| compound | space group | system | experiment | theory | result |
|---|---|---|---|---|---|
| Mg$_{12}$TeS$_{11}$(130) | #47 | - | - | r²SCAN | surface energy 0.4 J/m² |
| BaC$_2$S$_2$O$_6$F$_6$ | #15 | - | - | HSE06 | calculated least direct gap 8.53 eV |
| Cs$_2$TiAs$_2$ | #72 | - | - | r²SCAN+rVV10 | net moment 0.0 μB per atom |
| Sr$_2$LaCu$_2$ZnSi$_3$ | #63 | - | - | LDA | net moment 0.0 μB per atom |
| ordered Mg$_{0.75}$Zn$_{0.25}$O | #221 | - | - | G0W0@r²SCAN, before the exciton | calculated band gap by G0W0, before the exciton 5.11 eV |
| ZrNbCoNiSi$_2$ | #31 | - | - | r²SCAN | shear modulus 122 GPa; Young's modulus 305 GPa |
| CuBe2AlTe4 | Pmn21 | - | - | HSE06 with spin-orbit coupling | excess of the least direct gap over the band gap by HSE06 with spin-orbit coupling 0.32 eV; narrowing of HSE06's band gap by spin-orbit coupling 0.23 eV |
| ScMgPd$_2$ | #225 | - | - | r²SCAN | shear modulus 33 GPa; Young's modulus 90 GPa |
| Sc$_4$Zr$_9$S$_{24}$(001) | #12 | - | - | r²SCAN+rVV10 | surface energy 0.3 J/m² |
| Mg$_3$NiO$_4$ | #221 | - | - | r²SCAN+U+rVV10 | bulk modulus 178 GPa |
| BeSe | #12 | - | - | r²SCANh | energy of formation -0.5 eV per atom |
| Ca2Y3Ge3 | P63/mcm | (10-12) surface | - | PBEsol | work function 3.5 eV |
| Bi2Ga4O9 | Pbam | - | band gap 2.75 eV (powder) | G0W0 with spin-orbit coupling | calculated band gap 4.6 eV |
| ordered Ba$_{0.5}$Sr$_{0.5}$Zr$_{0.5}$Ti$_{0.5}$N$_2$(110) | #99 | - | - | r²SCAN | surface energy 1.3 J/m² |
| Hg(NO$_3$)$_2$(001) | #137 | - | - | HSE06, with the vacuum from r²SCAN+rVV10 | ionisation energy by HSE06 9.20 eV; electron affinity by HSE06 at the most stable face 5.24 eV |
| RhTaO$_4$ | #65 | - | - | r²SCAN | bulk modulus 254 GPa |
| CsRbPt | P63/mmc | (0001) surface | - | r²SCAN+rVV10 | ionization potential 2.3 eV |
| Gd$_{12}$Al$_{16}$Si$_3$O$_{48}$ | #146 | - | - | r²SCAN | energy of formation -3.5 eV per atom |
| Ni$_4$Cu$_2$Be$_3$Si$_3$ | #194 | - | - | r²SCAN | shear modulus 81 GPa; Young's modulus 212 GPa |
| Ti$_3$TaOs$_5$Ge(111) | #11 | - | - | r²SCAN | surface energy 2.9 J/m² |
| BaSrSF$_2$ | #38 | - | - | r²SCAN | volume 23 Å³ per atom |
| Rh$_2$In$_3$Sb(100) | #42 | - | - | RPBE | adsorption energy of CO by RPBE -1.01 eV |
| ordered Mg$_{0.6}$Hg$_{0.4}$BeF$_4$ | #88 | - | - | r²SCAN | energy of formation -3.2 eV per atom |
| Ga$_2$Ge$_2$S$_5$ | #33 | - | - | r²SCAN | net moment 0.0 μB per atom |